Q: What does PBEsol+DMFT give for a (10-10)-oriented surface of iron (P6/mmm) (t_film = 7.8 Å)?
A: The largest lasting moment of a d shell in the paramagnet is 1.934 μB and the largest instantaneous moment of a d shell is 2.449 μB.

Q: What does hybrid DFT (HSE06) give for a (100)-oriented surface of CaInN (P4/nmm) (t_film = 10.9 Å)?
A: The density of states within about 0.2 eV of the Fermi level is 0.115 states/eV per atom.

Task: estimate the DFT (r2SCAN) result for Ni substituting for Cu in CuGa5 (I4/mcm) (1 in 4).
Answer: substitution energy -1.1 eV

Q: What does DFT (r2SCAN) give for a (100)-oriented surface of ScAgGa (Immm) (t_film = 4.5 Å)?
A: The mean distance to the nearest neighbour is 2.800 Å, the distance between the film's outermost nuclei is 2.662 Å and the shortest distance between two atoms is 2.760 Å.

Q: What does DFT (PBEsol) give for cadmium at the ruthenium position (CdRu) in CsCl-type ruthenium aluminide (1 out of 16)?
A: The substitution energy is 0.9 eV.

Q: What does optB86b-vdW give for NiCu₇ (P2/m)?
A: The density of states within about 0.4 eV of the Fermi level is 0.436 states/eV per atom.

Task: estimate the DFT (r2SCAN) result for Al substituting for In (next to 4 N) in In4N3As (Cm) (1 in 16).
Answer: density of states within about 0.4 eV of the Fermi level 0.080 states/eV per atom

Task: estimate the DFT (PBEsol) result for the (11-20) surface of TlPtAsO6 (P312) (7.6 Å film).
Answer: ionization energy 6.8 eV

Task: estimate the GW (G0W0 from PBEsol) result for a 2D slab of WMoS₃Se.
Answer: calculated widest gap near the Fermi level 2.628 eV and calculated gap between filled and empty levels 2.628 eV

Q: What does DFT (PBEsol) give for NbMnRuIr (F-43m)?
A: The energy of formation is -0.2 eV/atom.

Task: estimate the DFT (r2SCAN) result for the (110) surface of Sr2Sn2Bi (Cmmm) (13.1 Å film).
Answer: density of states within about 0.2 eV of the Fermi level 0.384 states/eV per atom

Q: What does DD-r2SCANH give for Zn₂TaN₃ (C2/m)?
A: The calculated band gap is 2.0 eV.
Experiment gives Zn2TaN3 (alloy, P63mc) a band gap of 2.4 eV (film, UV-Vis absorption).

Q: What does optPBE-vdW give for a (101)-oriented surface of Ir₂AuZn₃ (P4/mmm) (t_film = 11.6 Å)?
A: The work function is 4.6 eV.

Task: estimate the hybrid DFT (HSE06) result for a (001)-oriented surface of PdAu₂Sn₂ (C2/c) (t_film = 6.6 Å) (remark: doubtful).
Answer: density of states within about 0.2 eV of the Fermi level 0.300 states/eV per atom

Task: estimate the PET-OMat-S (machine-learned potential) result for Rb₂LiRhH₆ (P-3m1).
Answer: shear modulus (Hill average) 9.15 GPa, Young's modulus (Hill average) 22.62 GPa, elastic constant C11 33.01 GPa, elastic constant C12 9.94 GPa, elastic constant C13 -4.22 GPa and elastic constant C33 60.19 GPa

Q: What does DFT (r2SCAN) give for gold at the nickel position (AuNi) in 2H-barium nickelate (1 out of 6)?
A: The lattice constant a is 5.667 Å, the lattice constant c is 4.910 Å, the mean distance from the doped site to its 6 nearest neighbours is 2.010 Å and the change in volume per atom is 3.282 %.

Task: estimate the DFT (r2SCAN) result for a neutral ruthenium-on-aluminum antisite (RuAl) (next to 4 Rh and 4 Ru) in Ru₂Rh₃CoAl₆ (I4/mmm) (simulation box of 24 atoms) (remark: doubtful).
Answer: net spin moment of the cell 2.715 μB

Task: estimate the DFT (r2SCAN) result for fluorine at the oxygen position (FO) (4-fold site) in Ba₂UCuO₆ (I4/m) (1 out of 18).
Answer: net spin moment of the cell 2 μB and largest spin moment on one atom 0.557 μB

Q: What does DFT (PBEsol) give for Be substituting for B in AgBGeO4 (I-4) (1 in 4)?
A: The net spin moment of the cell is 1 μB and the largest spin moment on one atom is 0.143 μB.

Task: estimate the DFT (r2SCAN) result for TaWMo₄P₆ (P1).
Answer: density of states within about 0.4 eV of the Fermi level 0.427 states/eV per atom

Q: What does r2SCAN+rVV10 give for a (001)-oriented surface of niobium dioxide (P2₁/c) (t_film = 10.1 Å)?
A: The ionization energy is 4.8 eV.

Q: What does DD-PBE0 give for ZnPbF6 (R-3) (remark: doubtful)?
A: The calculated widest gap near the Fermi level is 6.140 eV.

Task: estimate the CAM-B3LYP result for Cd₃ZnS₂Se₂ (Cmm2).
Answer: calculated widest gap near the Fermi level 4.380 eV and calculated gap between filled and empty levels 4.380 eV

Q: What does DFT (PBEsol) give for La₂Au₄CuGa₃ (P-4m2)?
A: The density of states within about 0.4 eV of the Fermi level is 0.560 states/eV per atom.

Task: estimate the hybrid DFT (HSE06) result for the neutral arsenic vacancy (VAs) (site 6 of 8) in GaAl₃As₄ (R3m) (48-atom cell, chemical potentials of the pure elements) (remark: doubtful: it includes the strain energy of another functional's geometry).
Answer: defect formation energy 4.6 eV

Task: estimate the r2SCAN+rVV10 result for cadmium at the chromium position (CdCr) in Na₃CrH₆ (R-3) (1 out of 7).
Answer: net spin moment of the cell 17 μB and largest spin moment on one atom 2.286 μB

Q: What does hybrid DFT (HSE06) give for lithium at the sodium position (LiNa) in Rb₂NaInF₆ (Fm-3m) (1 out of 4)?
A: The calculated widest gap near the Fermi level is 7.702 eV and the calculated gap between filled and empty levels is 7.702 eV.

Q: What does AM05 give for a neutral cobalt-on-calcium antisite (CoCa) in CaLaCo₄ (F-43m) (24-atom cell, chemical potentials of the pure elements) (remark: doubtful: it includes the strain energy of another functional's geometry)?
A: The defect formation energy is 1.5 eV.

Q: What does r2SCAN+SOC give for a (11-20)-oriented surface of BaSrIrGa (R3m) (t_film = 8.7 Å) (remark: doubtful: it includes the strain energy of another functional's geometry)?
A: The surface energy is 0.6 J/m2.

Task: estimate the DFT (r2SCAN) result for magnesium at the silver position (MgAg) (site 2 of 4) in Ag₄Cu₅ (P3m1) (Mg doping level: 3.57%).
Answer: lattice constant a 2.749 Å, lattice constant c 19.57 Å, mean distance from the doped site to its 12 nearest neighbours 2.846 Å and change in volume per atom -0.022 %

Q: What does DFT (PBEsol) give for a (100)-oriented surface of ThCr2Si2-type ErFe₂Ge₂ (t_film = 3.9 Å)?
A: The work function is 4.2 eV.

Q: What does DFT (r2SCAN) give for copper at the cadmium position (CuCd) (next to 3 S and 1 Se) in MgCd₃S₃Se (P1) (1 out of 12)?
A: The net spin moment of the cell is 1 μB and the largest spin moment on one atom is 0.406 μB.